DFT results

| Formula | Symmetry | Case | measured | Theory | Remark | Result |
|---|---|---|---|---|---|---|
| LiF2H | R-3m | +2% biaxial strain in the (0001) plane, other dimensions held | - | PBE+D3(BJ) | - | calculated bandgap 8.04 eV |
| Nb | Im$\bar{3}$m, no. 229 | external pressure of 4 GPa | Nb (Im-3m) at ambient pressure: volume = 18.07 Å³/atom (diffraction) | DFT (PBE) | - | mean atomic volume 17.8 Å3/atom |
| Al$_{5}$Ga$_{3}$N$_{8}$ | P$\bar{4}$, no. 81 | -2.4% (100) biaxial strain | - | DFT (PBE) | - | strain energy 11.38 meV per atom; mean biaxial stress (tension positive) -7.029 GPa |
| SnSiO$_{4}$ | Pmmm, no. 47 | external pressure of 20 GPa | - | DFT (PBE) | - | conduction-band effective mass 0.30 m_0 |
| Pb$_{2}$BiTaO$_{6}$ | Amm2, no. 38 | -1% (001) biaxial strain | - | MACE-MPA-0 (machine-learned potential) | - | mean atomic volume 17.6 Å3/atom |
| rhombohedral BaTiO3 | R3m | - | BaTiO3 (P4mm): formation enthalpy = -1660 kJ/mol (298 K, Barin's thermochemical tables) | DFT (PBE) | - | formation enthalpy -3.07 eV per atom |
| Ti$_{2}$TaVC$_{4}$ | C2/m, no. 12 | -3% (001) biaxial strain | - | DFT (PBEsol) | doubtful | strain energy 41.09 meV per atom |
| HfNbCl6 | Fm-3m | - | - | SevenNet-0 (machine-learned potential) | - | bulk modulus B 36 GPa |
| CrNbS$_{4}$ | P$\bar{6}$m2, no. 187 | - | - | DFT (LDA) | doubtful | lowest optical-branch frequency at the BZ center (negative for an imaginary mode) 35.64 cm^-1 |
| Ag$_{2}$AlGaS$_{4}$ | I$\bar{4}$, no. 82 | - | - | DFT (PBE) | - | calculated lowest direct bandgap 1.401 eV |
| pyrite-type CdO$_{2}$ | - | - | - | DFT (PBE) | - | calculated lowest direct bandgap 1.417 eV |
| HfGeO4 | P-421m | on the lattice of HfTiO4 | - | DFT (PBEsol) | doubtful | calculated bandgap 2.15 eV |
| HgMn$_{4}$V$_{3}$O$_{12}$ | R$\bar{3}$, no. 148 | - | - | DFT (r2SCAN) | - | calculated gap between occupied and unoccupied bands at the sampled k-points (may overestimate the band gap, reported as 0 below 0.1 eV) 0.00 eV |
| Zn$_{3}$SO$_{2}$ | Cmc2$_{1}$, no. 36 | - | - | MACE-MPA-0+D3(BJ) (machine-learned potential) | - | formation enthalpy -1.30 eV per atom |
| Li$_{2}$TaNbO$_{6}$ | R$\bar{3}$, no. 148 | - | - | DFT (PBE) | - | reciprocal of the direction-averaged inverse hole effective mass 1.868 m_0 |
| rutile SnO$_{2}$ | P4$_{2}$/mnm, no. 136 | uniaxial [001] strain of +2% | unstrained SnO2 (rutile, P42/mnm): highest zone-centre phonon = 779.2 cm⁻¹ (powder, Raman) | DFT (LDA) | without LO-TO splitting | highest Γ-point phonon frequency 740 cm^-1 |
| Sc$_{2}$GaN$_{3}$ | P$\bar{3}$m1, no. 164 | -0.5% (0001) biaxial strain | - | GW (G₀W₀@PBE) | - | calculated lowest direct bandgap 2.976 eV |
| LaYGa$_{2}$O$_{6}$ | P4/mmm, no. 123 | external pressure of 12 GPa | - | DFT (PBE) | - | mean atomic volume 11.0 Å3/atom |
| HfGeTe$_{4}$ | Cmc2$_{1}$, no. 36 | - | - | rev-vdW-DF2 | doubtful: it includes the strain energy of another functional's geometry | formation enthalpy -0.46 eV per atom |
| GaAlN2 | R3m | - | - | LAK | - | mean atomic volume 11.1 Å3/atom |
| HfS$_{3}$ | P2$_{1}$/m, no. 11 | +4.5% (001) biaxial strain | unstrained HfS3 (monoclinic P2_1/m, P21/m): band gap = 2.45 eV (single crystal, UV-VIS absorption) | DFT (LDA) | - | calculated bandgap 0.97 eV |
| CaSeO$_{4}$ | Cmcm, no. 63 | - | - | DFT (LDA) | - | calculated bandgap 3.78 eV |
| TiIn | Pm$\bar{3}$m, no. 221 | - | - | DFT (r2SCAN) | - | mean atomic volume 19.3 Å3/atom |
| InAg$_{7}$Se$_{4}$ | C2/m, no. 12 | - | - | DFT (PBEsol) | - | calculated bandgap 0.00 eV |
| L12 Cu$_{3}$Au | Pm$\bar{3}$m, no. 221 | - | formation enthalpy = -29 kJ/mol (320 K) | MACE-MPA-0 (machine-learned potential) | - | formation enthalpy -0.03 eV per atom |
| B$_{2}$NP | P$\bar{6}$m2, no. 187 | external pressure of 2 GPa | - | r2SCAN+D3(BJ) | - | conduction-band effective mass 0.12 m_0 |
| Ta$_{4}$CrC$_{5}$ | R$\bar{3}$m, no. 166 | -1.5% (10$\bar{1}$0) biaxial strain | - | DFT (PBEsol) | - | spin polarization near the Fermi level 16.61 %; mean biaxial stress (tension positive) -10.17 GPa |
| FeCoNi2 | Pmm2 | - | - | DFT (PBEsol) | - | mean atomic volume 10.7 Å3/atom |
| CuAlCl$_{4}$ | P$\bar{4}$2c, no. 112 | - | CuAlCl4 (Pna21): volume = 25.06 Å³/atom (293 K, diffraction) | DFT (PBE) | - | mean atomic volume 25.9 Å3/atom |
| BiSbSeTe2 | - | sheet, +1.6% uniaxial strain in its plane, at right angles to a shortest lattice vector | - | DFT (PBE) | doubtful | VBM depth below vacuum 5.30 eV |
| SnPbZr$_{2}$O$_{6}$ | Pmm2, no. 25 | - | - | SCAN | - | calculated lowest direct bandgap 1.912 eV |
| fcc Fe | - | - | a = 3.656 Å (fcc, high-temperature phase), density = 7.65 g/cm³ (γ, fcc, high-temperature phase) | DFT (PBE) | - | lattice constant a 3.498 Å; mass density 8.669 g cm⁻³; average nearest-neighbor distance 2.473 Å |